First-principles data

Q: What does PBE give for Na₂Te (Fm3̄m, cubic) (+2.4% uniaxial deformation along [111])?
A: The computed band gap is 1.95 eV.

Task: estimate the HSE06 result for ordered PbS₀.₅Se₀.₅ (Pmm2, orthorhombic) (remark: doubtful: the step to a band edge, which was taken from another method's bands, may not hold here).
Answer: computed band gap 0.99 eV
Experiment gives PbS0.5Se0.5 (alloy, Fm-3m) a band gap of 0.33 eV (300 K).

Task: estimate the HSE06@PBE result for perovskite BaSnO₃ (+1.5% (111) biaxial strain).
Answer: computed band gap 2.19 eV
In experiments on unstrained BaSnO3 (cubic perovskite, Pm-3m), the band gap is 3.17 eV (single crystal, 5 K, optical absorption).

Task: estimate the PBE result for rock-salt BaTe.
Answer: computed band gap 1.55 eV

Q: What does r²SCAN give for V4GeSn3 (Cm)?
A: The computed band gap is 0.00 eV.

Task: estimate the HSEsol result for a 2D form of ordered Sn₀.₅Ge₀.₅Se (+1.2% in-plane biaxial strain).
Answer: computed band gap 1.41 eV

Task: estimate the PBEsol result for ZrSiO₄ (P2₁2₁2, orthorhombic) (fixed GeSiO₄ cell).
Answer: computed band gap 3.17 eV
As measured, unstrained ZrSiO4 (body-centred tetragonal, I41/amd) has a band gap of 6.5 eV (approximate experimental value).

Task: estimate the r²SCAN result for V₃NbC₃Si (Immm, orthorhombic).
Answer: computed band gap 0.00 eV

Q: What does HSE06@PBE give for RbNaH₂O₂ (Pm, monoclinic)?
A: The computed band gap is 4.34 eV.

Task: estimate the PBEsol result for Sr₂NbZrO₆ (P4/mmm, tetragonal) (at 10 GPa).
Answer: computed band gap 0.00 eV

Q: What does PBEsol give for Ca₂TiPtO₆ (C2/m, monoclinic) (+1% (010) biaxial strain)?
A: The computed band gap is 1.13 eV.

Task: estimate the AM05 result for Cu₂CdSnTe₂S₂ (Fmm2, orthorhombic) (+2% (001) biaxial strain).
Answer: computed band gap 0.00 eV